Computed values

Calculations on Mg2STe (space group P3m1, No. 156) ((0001) plane strained biaxially by +1%) with PBEsol yield a static permittivity of 8.

With r2SCAN, we obtain for MgZnO2 (space group Pmc21, No. 26) ([100] axis strained uniaxially by +1%) a static permittivity of 7.

With PBEsol, we obtain for ScCd2InO5 (space group P63/mmc, No. 194) (remark: doubtful) a static permittivity of 31.

As measured, MgTe (P63mc) has a static permittivity of 6.1 (β, wurtzite). Calculations on wurtzite MgTe (starting from the wurtzite structure) with PBEsol yield a static permittivity of 8.

Measurements on unstrained FeS2 (Pa-3) find a static permittivity of 26.31 (infrared reflectivity oscillator fit). With LDA, we obtain for orthorhombic FeS2 ((001) plane strained biaxially by -1%) a static permittivity of 26.

With PBE, we obtain for Sr2MgWO6 (space group I4/m, No. 87) (pressure: 20 GPa) a static permittivity of 15.

Calculations on KSrCO3F (space group P-6m2, No. 187) (uniaxial ε_[0001] = +4.5%, ε⊥ = 0) with r2SCAN yield a static permittivity of 11.

Experiment gives CaMgC2O6 (R-3) a static permittivity of 6.8 (dolomite, mean value for natural mineral). Calculations on dolomite CaMgC2O6 with PBEsol yield a static permittivity of 8.

Calculations on cubic Li3Sb ((111) plane strained biaxially by -1.2%) with PBE yield a static permittivity of 21.

Calculations on double perovskite Ba2ZnMoO6 (pressure: 16 GPa) with PBE (remark: doubtful) yield a static permittivity of 24.

Calculations on Mg3SSe2 (space group P3m1, No. 156) ([11-20] axis strained uniaxially by -1.5%) with PBE yield a static permittivity of 7.

With PBEsol, we obtain for MgV2O6 (space group C2/m) a static permittivity of 12.

With PBEsol, we obtain for C5Si (space group P3m1, No. 156) (+1.5% biaxial strain in (0001), no Poisson relaxation) a static permittivity of 8.

Calculations on Li2HOI (space group Pnma, No. 62) (applied [100]–[010] shear of +1.8%) with PBE yield a static permittivity of 5.

With PBEsol, we obtain for Lu2O2S (space group P-3m1) a static permittivity of 14.

When unstrained CuAlO2 (R-3m) is measured, the static permittivity is 9.3 (single crystal, in the basal plane, infrared reflectance and fringe fit). With PBEsol+D3(BJ), we obtain for 2H-CuAlO2 ((0001) plane strained biaxially by +2.4%) a static permittivity of 10.